DFT results

Crystal & Space group & System & Functional & Result & experiment \\
\hline
CaCoF4 & Cmmm & - & mBJ & largest single-site spin moment (m$_{max}$) 2.862 μ_B & - \\
Co$_3$RuGeSi$_3$ & R3, rhombohedral & - & DFT-LDA & formation enthalpy -0.6 eV atom⁻¹ & - \\
Ti$_2$ZnMgO$_6$ & R3, rhombohedral & +0.5% biaxial strain in the (0001) plane & rigid-ion Morse (force field) & strain energy 0.661 meV per atom; mean biaxial stress (tension positive) 2.011 GPa & - \\
rocksalt NbC & Fm$\bar{3}$m, cubic & - & DFT (PBE) & average volume per atom 11 Å3/atom & volume = 11.16 Å³/atom (diffraction) \\
Cd₄SSeTe₂ & Pm & +1.2% isotropic strain within the (001) plane & DFT (PBEsol) & average volume per atom 31 Å3/atom & - \\
BiSnSbTe$_4$ & - & freestanding sheet & DFT-LDA & electron affinity χ 4.4 eV & - \\
C14 Laves phase Fe$_2$Ti & - & - & DFT (PBE) & mass per unit volume 6.931 g/cm³; average distance from each atom to its closest neighbor 2.500 Å; unit-cell edge length a 4.769 Å; c lattice constant 7.761 Å; average nearest-neighbor distance at the 16-coordinate Ti site 2.822 Å & a = 4.786, c = 7.81 Å (MgZn2 type, 69.5 at% Fe) \\
SnGeSi2O8 & Pm & -0.75% biaxial strain in the (001) plane & DFT (PBEsol) & conduction-band effective mass 0.34 m_e & - \\